r2SCAN+rVV10 predicts that AuN4Sr8 in R-3m, no. 166 has a V/N of 28.1 Å3/atom.
r2SCAN predicts that thorium dodecaboride in Fm-3m, no. 225 has a bulk modulus K of 234 GPa.
r2SCAN predicts that zinc tungstate in P2/c, no. 13 has a phononic thermal conductivity κph parallel to the crystallographic a axis at room temperature from the BTE at the r2SCAN level of 4.17 W/(m K), a BTE-calculated b-direction phonon thermal conductivity κph at room temperature in r2SCAN of 2.60 W/(m K), a lattice thermal conductivity κL in the c direction at room temperature from the phonon BTE with the r2SCAN functional of 6.37 W/(m K), a κ-weighted median phonon MFP (r2SCAN, BTE, 300 K) of 12.1 nm, an isotopically pure average lattice thermal conductivity at room temperature (r2SCAN, BTE) of 4.41 W/(m K) and a four-phonon (4ph) share of scattering among the phonons responsible for heat transport at room temperature from the Peierls–Boltzmann equation in r2SCAN of 8.0 %. In experiments on it, the thermal conductivity is 4.54 W/(m K) (along c, 300 K, steady-state longitudinal heat flow).
r2SCAN gives LuO6TaTi in P2_1/c, no. 14 a ΔEf of -3.46 eV per atom.
r2SCAN predicts that the (1 1 0) surface of MnMoNb4 in P4/mmm, no. 123 (non-spin-polarized) has a surface energy of 2.54 J/m^2.
r2SCAN predicts that Sc3ZnC in Pm-3m has a V/N of 18.1 Å3/atom.
r2SCAN gives Hf7Rh3 in P6_3mc, no. 186 a ΔEf of -0.54 eV per atom.
r2SCAN+U gives Na4Mn3Sb2O10 in P-1 (remark: the magnetic order is undecided) a max. atomic moment of 4.20 μB, a saturation magnetization of 0.26 T and an energy of the lowest non-ferromagnetic order relative to the ferromagnetic state of -24 meV per magnetic atom.
r2SCAN+U predicts that CoO4PrSr in I4mm, no. 107 has a modulus of elasticity in shear of 99 GPa and a Young's modulus E of 248 GPa.
r2SCAN gives C4N3Zr8 in C2/m, no. 12 a bulk modulus K of 221 GPa.
r2SCAN gives beta-digallium triselenide a phononic thermal conductivity κph parallel to the crystallographic a axis at room temperature from the BTE at the r2SCAN level of 5.63 W/(m K), a BTE-calculated b-direction phonon thermal conductivity κph at room temperature in r2SCAN of 4.42 W/(m K), a lattice thermal conductivity κL in the c direction at room temperature from the phonon BTE with the r2SCAN functional of 6.16 W/(m K), a κ-weighted median phonon MFP (r2SCAN, BTE, 300 K) of 80.7 nm, an isotopically pure average lattice thermal conductivity at room temperature (r2SCAN, BTE) of 5.37 W/(m K) and a four-phonon (4ph) share of scattering among the phonons responsible for heat transport at room temperature from the Peierls–Boltzmann equation in r2SCAN of 10.0 %. In the lab, Ga2Se3 (phase not stated) shows a thermal conductivity of 0.5 W/(m K) (298 K) and a thermal conductivity of 0.005 W/(cm K) (298 K, lattice part).
r2SCAN+rVV10 gives Te3SeO8 in P-1 a D_calc of 5.60 g/cm3, an energy above the convex hull of competing phases of -6 meV/atom and a cohesive energy Ec of 3.79 eV per atom.
HSE06 predicts that CaSiSr in Pnma, no. 62 has a highest principal lattice thermal conductivity at room temperature from the Peierls–Boltzmann equation with the HSE06 hybrid functional of 2.49 W/(m K).
the Bethe-Salpeter equation (on r2SCAN's bands) gives AgCdO4V in Pnma, no. 62 a BSE-calculated electron–hole binding energy of the lowest-lying spin-singlet exciton of 0.553 eV, an energy of the lowest singlet exciton relative to the lowest triplet of 152.3 meV, an oscillator strength f of the lowest-energy bright exciton, maximized over light polarization of 2.2 per nm³, a total oscillator strength of the lowest bright exciton of 0.74 per nm³, a splitting between the lowest singlet and the first non-dark singlet of 0.000 meV and an E(first bright exciton) − E(S1) of 13 meV.
r2SCAN predicts that strontium disilicide in P4_332, no. 212 (temperature: 300) has a four-phonon (4ph) share of scattering among the phonons responsible for heat transport at room temperature from the Peierls–Boltzmann equation in r2SCAN of 7.9 % and a κ-weighted median phonon MFP (r2SCAN, BTE, 300 K) of 26.1 nm.
r2SCAN predicts that the (0 0 1) surface of GeNbSc in P4/nmm, no. 129 has a WF of 2.56 eV.
r2SCAN gives COTi2 in I4_1/amd, no. 141 a magnetic moment of 0.00 Bohr magnetons per atom.
r2SCAN gives Cu2HfTe3 in C2/m, no. 12 a modulus of elasticity in shear of 26 GPa and a Young's modulus E of 66 GPa.
r2SCAN+rVV10 gives BiBrSbSe in R-3m, no. 166 a V/N of 32.5 Å3/atom.
r2SCAN predicts that indium monoxide in I4/mmm, no. 139 has an electronic contribution to the dielectric constant from r2SCAN of 5.25.
r2SCAN+DMFT at 600 K with a fixed double counting gives Co8GaGe7 in R3, no. 146 (double counting: fixed, bands: r2scan, kelvin: 600) (remark: with mostly assumed scattering) a κel (DMFT, PM phase, T = 600 K) of 7.2 W/(m K).
HSE06 predicts that Cs2HfO12Te3 in R-3m, no. 166 has a theoretical min. direct gap of 3.86 eV.
HSE06 with spin-orbit coupling where it matters, over all directions gives MgSe3Zn2 in Cmc2_1, no. 36 an effective mass of electrons of 0.17 m0.
HSE06 predicts that Bi6NpO12 in R-3, no. 148 has a theoretical min. direct gap of 3.17 eV.